Computed values

AlTi (P-6m2, hexagonal) by DFT (PBEsol) -> average volume per atom 16 Å³ per atom
SnHfSe<sub>4</sub> (I-4, tetragonal) by PET-OMAD-S (machine-learned potential) -> average volume per atom 31 Å³ per atom
RuNi (R-3m, rhombohedral) by PET-OMat-S (machine-learned potential) -> average volume per atom 12 Å³ per atom
Ti<sub>2</sub>HfC<sub>3</sub> (P-3m1, trigonal) by PET-OMat-S (machine-learned potential) -> average volume per atom 11 Å³ per atom
L12 AlZr<sub>3</sub> by DFT (PBEsol) -> average volume per atom 20 Å³ per atom; vs experimental value: volume = 21.18 Å³/atom (diffraction)
ordered Cd<sub>0.5</sub>Zn<sub>0.5</sub>S (P-4m2, tetragonal), P = 2 GPa by PET-MAD-S 1.6+D3(BJ) (machine-learned potential) -> average volume per atom 21 Å³ per atom
CaZn2Sb2 (P-3m1), +1% biaxial strain in the (0001) plane by r2SCAN meta-GGA -> average volume per atom 26 Å³ per atom; vs experimental value: unstrained CaZn2Sb2 (P-3m1): volume = 25.50 Å³/atom (diffraction)
CdGeN<sub>2</sub> (R3m, rhombohedral) by DFT-LDA -> average volume per atom 13 Å³ per atom
body-centered cubic Rb, -1.6% biaxial strain parallel to (001) by SevenNet-0 (machine-learned potential) (remark: doubtful: the cell may not be fully relaxed) -> average volume per atom 105 Å³ per atom; vs experimental value: unstrained Rb (Im-3m): volume = 88.37 Å³/atom (77 K, diffraction)
body-centered cubic Nb, P = 6 GPa by DFT (PBEsol) -> average volume per atom 17 Å³ per atom; vs experimental value: Nb (Im-3m) at ambient pressure: volume = 18.07 Å³/atom (diffraction)
Li<sub>3</sub>Sb (Fm-3m, cubic), -0.8% axial strain in the [110] direction by PET-OMat-S+D3(BJ) (machine-learned potential) -> average volume per atom 16 Å³ per atom; vs experimental value: unstrained Li3Sb (Fm-3m): volume = 17.75 Å³/atom (diffraction)
LiGaAs (P63/mmc) by DFT (PBEsol) -> average volume per atom 17 Å³ per atom
LaZn (Pm-3m), -0.5% biaxial strain in the (110) plane by PET-OMat-S (machine-learned potential) -> average volume per atom 26 Å³ per atom; vs experimental value: unstrained LaZn (Pm-3m): volume = 26.37 Å³/atom (diffraction)
antifluorite Na<sub>2</sub>Te, +1.6% axial strain in the [110] direction by rev-vdW-DF2 -> average volume per atom 32 Å³ per atom; vs experimental value: unstrained Na2Te (Fm-3m): volume = 32.42 Å³/atom (diffraction)
AlIn<sub>2</sub>N<sub>3</sub> (P-3m1, trigonal) by DFT (PBEsol) -> average volume per atom 11 Å³ per atom
zinc-blende AlAs (F-43m), +1.6% biaxial strain in the (111) plane by r2SCAN meta-GGA -> average volume per atom 23 Å³ per atom; vs experimental value: unstrained AlAs (F-43m): volume = 22.67 Å³/atom (diffraction)
γ-MoC (P-6m2, hexagonal), P = 5 GPa by DFT (PBE) -> average volume per atom 10 Å³ per atom
BAlP<sub>2</sub> (P-4m2, tetragonal) by DFT (PBE) -> average volume per atom 16 Å³ per atom
Au (Fm-3m) by DFT-LDA -> average volume per atom 17 Å³ per atom; vs experimental value: volume = 16.88 Å³/atom (293 K, diffraction)
B<sub>4</sub>P<sub>3</sub>N (P-43m, cubic) by PET-OMat-S (machine-learned potential) -> average volume per atom 10 Å³ per atom
bcc Ca by r2SCAN meta-GGA -> average volume per atom 43 Å³ per atom; vs experimental value: Ca (Fm-3m): volume = 43.93 Å³/atom (298 K, diffraction)
B<sub>2</sub>NP (P-4m2, tetragonal), -1.5% biaxial strain parallel to (001) by GFN1-xTB (tight binding) -> average volume per atom 9 Å³ per atom
ordered GaAs<sub>0.75</sub>Sb<sub>0.25</sub> (P3m1, trigonal) by GFN1-xTB (tight binding) -> average volume per atom 25 Å³ per atom
HgF<sub>2</sub> (Fm-3m, cubic) by PET-OMAD-S (machine-learned potential) -> average volume per atom 14 Å³ per atom; vs experimental value: volume = 14.17 Å³/atom (diffraction)
D022-Ga<sub>3</sub>Ti by rev-vdW-DF2 -> average volume per atom 16 Å³ per atom; vs experimental value: volume = 15.75 Å³/atom (diffraction)
CuIn<sub>2</sub> (P-3m1, trigonal) by r2SCAN meta-GGA -> average volume per atom 21 Å³ per atom
AuAgMg<sub>2</sub> (P4/mmm, tetragonal) by TPSS -> average volume per atom 18 Å³ per atom
AlTi<sub>2</sub>N MAX phase by BLYP -> average volume per atom 14 Å³ per atom
hexagonal-diamond Ge by Tersoff (force field) -> average volume per atom 23 Å³ per atom; vs experimental value: Ge (Fd-3m): volume = 22.63 Å³/atom (298 K, diffraction)
TaHfC<sub>2</sub> (P4/mmm, tetragonal) by PET-OMAD-S (machine-learned potential) -> average volume per atom 11 Å³ per atom
cristobalite-type BAsO<sub>4</sub> (I-4, tetragonal) by PET-OMAD-S (machine-learned potential) -> average volume per atom 12 Å³ per atom; vs experimental value: volume = 11.26 Å³/atom (diffraction)
Cd<sub>2</sub>BaSb<sub>2</sub> (P-3m1, trigonal) by DFT (PBE) -> average volume per atom 34 Å³ per atom